We ran DFT-HSE06 on orthorhombic Sr2CaP2 (Cmc2_1, #36) and found that its calculated least direct gap is 2.11 eV and its calculated band gap with spin-orbit coupling is 2.11 eV. When monoclinic AuIn5Te8 (C2, #5) is calculated with DFT-HSE06, the calculated least direct gap is 0.71 eV, the calculated band gap with spin-orbit coupling is 0.54 eV and the calculated least direct gap with spin-orbit coupling is 0.54 eV. In the lab, AuIn5Te8 (alloy, P-42c) shows a band gap of 0.77 eV (UV-vis absorption). When monoclinic Li2Cu2IrO6 (C2/m, #12) is calculated with DFT-HSE06, the calculated least direct gap is 1.79 eV. We ran DFT-HSE06 on monoclinic Rb3Ca2BiO6 (C2/m, #12) and found that its calculated least direct gap is 3.34 eV, its calculated band gap with spin-orbit coupling is 3.24 eV and its calculated least direct gap with spin-orbit coupling is 3.36 eV.